Mg6SiO8 in Fm-3m, neutral Mg-site vacancy, vs. pure elements, 60 atoms/cell
functional: SevenNet-l3i5 (machine-learned potential)
defect formation energy: 7.18 eV

Li3YAs2, (10-10) slab, about 11 Å thick, orientation given in the ordered crystal's axes, with indium in place of the outermost lithium
functional: optB86b-vdW
calculated band gap: 0.00 eV

Sr4Sn3Si in Pmm2
functional: GGA-PBEsol
average volume per atom: 32.0 Å³ per atom

Li2UMo2O10 in P-1, neutral O vacancy (site 4 of 5), 30-atom cell
functional: HSE
calculated maximum bandgap in the neighbourhood of the Fermi energy: 3.068 eV
calculated energy separation between the highest filled and lowest empty states: 1.554 eV

Y2FeC2 in C2/m, (001) surface, 11.3 Å film
functional: r2SCAN+rVV10
specific surface energy: 2.15 J m⁻²

Pt7Cu4 in P-1
functional: rMS-RPBEl
remark: doubtful: it includes the strain energy of another functional's geometry
ΔH_f: -0.12 eV per atom

Rh2CoSb in I4/mmm
functional: rVV10
magnetization M: 0.50 μ_B/atom
measured: saturation moment per atom = 0.65 μB (tetragonal D0_22 Heusler, single crystal, 2 K, magnetometry)

Y2ZnAl in Fm-3m, Ag substituting for Zn, 1 in 8
functional: GGA-PBEsol
substitution energy E_sub: 0.14 eV

Ba2In2Bi2P in C2/m
functional: PET-OMAD-S (machine-learned potential)
ΔH_f: -0.60 eV per atom

LaBi3 in I4/mmm, (1 0 0) surface, 4.7 Å thick film
functional: r2SCAN+SOC
density of states within about 0.2 eV of the Fermi energy: 0.641 states/eV per atom

Ru2Co3, (100) slab, approximately 11 Å thick, {211} in cubic notation
functional: HISS
remark: doubtful
work function φ: 4.29 eV

Mg3Pd2In in P4/mmm, (1 1 0) surface, 6.6 Å thick film
functional: r2SCAN+SOC
specific surface energy: 1.01 J m⁻²

Ru3Ir in P63/mmc, Ru-site Fe, 1 out of 18
functional: r²SCAN
unit-cell edge length a: 5.417 Å
unit-cell edge length c: 4.285 Å
avg. dopant–NN distance (12 neighbors): 2.676 Å
ΔV/V (per-atom volumes): -0.316 %

Mg2CdHgTe2Se2 in P1
functional: PET-OMAD-S (machine-learned potential)
transverse wave speed c_T in a polycrystalline solid: 1.507 km/s
elastic Debye temperature θ_D: 162.1 K

W2C in Pbcn
functional: r²SCAN
unit-cell edge length a: 4.716 Å
lattice constant b: 6.081 Å
unit-cell edge length c: 5.206 Å
measured: a = 4.719, b = 6.017, c = 5.181 Å (single crystal, single-crystal X-ray diffraction, on the paper's own axes)

Ga5Al2As5Sb2 in P1, neutral Al-on-As antisite defect (site 3 of 5), vs. pure elements, 28 atoms/cell
functional: PET-MAD-S 1.6 (machine-learned potential)
defect formation energy: 3.02 eV

In3GaBi4 in P-43m
functional: LDA
density of states within about 0.4 eV of the Fermi energy: 0.471 states/eV per atom

majindeite (Mg2Mo3O8)
functional: PBEsol+DMFT
largest screened d-shell local moment in the paramagnetic phase: 0.053 μB
largest instantaneous d-shell moment m_inst: 1.579 μB

Cd2Zn5S6Se in R3m
functional: LDA
calculated maximum bandgap in the neighbourhood of the Fermi energy: 0.520 eV
calculated energy separation between the highest filled and lowest empty states: 0.520 eV

ZrPd9Sb2 in P4/mmm
functional: GGA-PBEsol
density of states within about 0.4 eV of the Fermi energy: 0.457 states/eV per atom

NbV2Al in Fm-3m, Nb-site Mo, 1 out of 8
functional: HSE
remark: doubtful
net μ_spin per cell: 0.500 μB
maximum local spin moment: 2.352 μB

rh-In2O3
functional: DD-RSH-CAM
calculated maximum bandgap in the neighbourhood of the Fermi energy: 3.867 eV
calculated energy separation between the highest filled and lowest empty states: 3.867 eV
measured: band gap = 3.0 eV (corundum type, approximate)

Mn2Ga2Sn in P-3m1, (0001) surface, 9.9 Å thick film
functional: MACE-MPA-0 (machine-learned potential)
specific surface energy: 1.18 J m⁻²

HfPt2 in I4/mmm
functional: r2SCAN+SOC
density of states within about 0.2 eV of the Fermi energy: 0.588 states/eV per atom
mean Fermi speed: 3.748 10⁵ m/s

NaLiRu2O6 in C2
functional: RPA@r2SCAN
ΔH_f: -1.19 eV per atom

ScSeS in P-1, (1 0 0) surface, 14.9 Å thick film
functional: HSE12
E_vac − E_CBM: 3.32 eV

Sr5Mg4Zn in P4/mmm, (101) surface, 15.9 Å film
functional: MACE-MPA-0 (machine-learned potential)
specific surface energy: 0.49 J m⁻²

Nb8Ru in I4/mmm
functional: PET-OMat-S (machine-learned potential)
wavenumber of the lowest-lying optical phonon at the Brillouin zone centre (negative if imaginary): 107.5 cm⁻¹

Pt2AgB in R3m, (11-20) surface, 4.5 Å thick film
functional: HSE
remark: doubtful
density of states within about 0.2 eV of the Fermi energy: 0.335 states/eV per atom

Sc3C2Sb in P63/mmc, neutral Sc-site vacancy (6-fold site), 36 atoms per supercell
functional: r2SCAN+rVV10
remark: doubtful: the average over energy may be far from the value at the Fermi level itself, and can even change the other way
density of states within about 0.4 eV of the Fermi energy: 0.591 states/eV per atom

In3GaAl4P8 in P3m1, neutral P-site vacancy (site 8 of 8), 48 atoms per supercell
functional: r²SCAN
net μ_spin per cell: 1 μB
maximum local spin moment: 0.106 μB

VWGe4 in P4/mmm, (1 0 1) surface, 9.1 Å thick film
functional: r²SCAN
density of states within about 0.2 eV of the Fermi energy: 0.592 states/eV per atom